* hexagonal magnesium diboride: HSE06 lattice constant a 3.072 Å, lattice constant c 3.494 Å; vs lab value: a = 3.086, c = 3.521 Å (polycrystal, 298 K, sintered 1100 C 1 h, XRD Rietveld refinement)
* cadmium(II) chloride (CdCl2) [R-3m]: PBE formation energy -1.1 eV per atom; vs lab value: formation enthalpy = -93 kcal/mol (291 K)
* TaTlS3 [Pnma]: r²SCAN-L volume 24 Å³ per atom; vs lab value: volume = 22.97 Å³/atom (diffraction)
* InZr2C MAX phase: BEEF-vdW formation energy -0.7 eV per atom
* β′-AgMg: B3LYP lattice constant a 3.359 Å; vs lab value: a = 3.31 Å (β, cP2)
* rock salt yttrium monosulfide [Fm-3m]: vdW-DF3-opt2 formation energy -2.2 eV per atom
* Cd12Ge17B8O58 [P-4]: HSEsol lattice constant a 14.842 Å, lattice constant c 4.675 Å; vs lab value: a = 14.928, c = 4.697 Å (293 K, diffraction)
* thenardite-type silver sulphate: PBE0 lattice constant a 5.792 Å, lattice constant b 10.867 Å, lattice constant c 12.567 Å; vs lab value: a = 5.82 Å (oF56, on the paper's own axes)
* Al3Pt2 [P-3m1]: BEEF-vdW formation energy -0.9 eV per atom; vs lab value: formation enthalpy = -475 kJ/mol, or -0.9846 eV/atom (quoted from the de Boer and Pretorius compilations)
* scheelite strontium tungstate [I41/a]: BLYP (remark: without LO-TO splitting) highest zone-center phonon 883 cm⁻¹; vs lab value: highest zone-centre phonon = 921 cm⁻¹ (room-temperature Raman scattering)
* iridium (Ir): AM05 isotropic shear modulus 250 GPa, isotropic Young's modulus 618 GPa, isotropic Poisson's ratio 0.239, elastic constant C11 658 GPa, elastic constant C12 264 GPa, elastic constant C13 264 GPa; vs lab value: shear modulus = 210 GPa (fcc, 293 K), Young's modulus = 530 GPa (fcc, 298 K, annealed), Poisson's ratio = 0.26 (fcc, 293 K), C11 = 580 GPa (single crystal, 300 K), C12 = 249 GPa (fcc)
* V4Ag11KO16 [Pbca]: r²SCAN+rVV10 lattice constant a 10.407 Å, lattice constant b 16.285 Å, lattice constant c 10.481 Å
* ferric selenite (Fe2(SeO3)3) [P63/m]: r²SCAN+rVV10 volume 14 Å³ per atom; vs lab value: volume = 14.04 Å³/atom (293 K, diffraction)
* Bi2Ge3O9 [P63/m]: revPBE lattice constant a 7.227 Å, lattice constant c 10.394 Å; vs lab value: a = 7.006, c = 9.786 Å (diffraction)
* monoclinic copper germanium sulfide: vdW-DF-cx lattice constant a 6.409 Å, lattice constant b 11.184 Å, lattice constant c 6.443 Å, cell angle β 109.06 degrees; vs lab value: a = 6.44, b = 11.32, c = 6.43 Å (on the paper's own axes)
* YAB (yttrium aluminum borate) [R32]: revTPSS isotropic shear modulus 83.1 GPa, isotropic Young's modulus 218 GPa, isotropic Poisson's ratio 0.313, elastic constant C11 391 GPa, elastic constant C12 205 GPa, elastic constant C13 94.7 GPa; vs lab value: C11 = 404.7 GPa (295 K, ultrasonic pulse-echo), C12 = 211.4 GPa (295 K, ultrasonic pulse-echo), C13 = 97.5 GPa (295 K, ultrasonic pulse-echo)
* beta-germanium monotelluride: HSEsol electronic permittivity 74.9; vs lab value: GeTe (R3m): electronic permittivity = 37 (crystalline, degenerate p-type)
* Cr3Ir [Pm-3n]: AM05 lattice constant a 4.584 Å; vs lab value: a = 4.668 Å (A15)
* cubic cadmium selenide [F-43m]: r²SCAN0 volume 29 Å³ per atom; vs lab value: CdSe (P63mc): volume = 28.05 Å³/atom (diffraction)
* CoS2 [Pa-3]: HSE06+D3 (remark: near a switch in D3) isotropic shear modulus 87.2 GPa, isotropic Young's modulus 204 GPa, isotropic Poisson's ratio 0.170
* Mn2SrAs2 [P-3m1]: vdW-DF3-opt2 (remark: in its own antiferromagnetic order) magnetic moment 0.0 μB per atom
* NdN [Fm-3m]: AM05 formation energy -1.4 eV per atom; vs lab value: formation enthalpy = -327 kJ/mol, or -1.69 eV/atom (rock salt)
* rock salt barium sulphide, on the r2SCAN+rVV10 structure: mTASK calculated least direct gap 4.34 eV; vs lab value: smallest direct gap = 3.94 eV (NaCl type, single crystal, 2 K, direct gap at X point)
* KYTe2O6 [Pnma]: HSE06, corrected for spin-orbit coupling calculated band gap 4.4 eV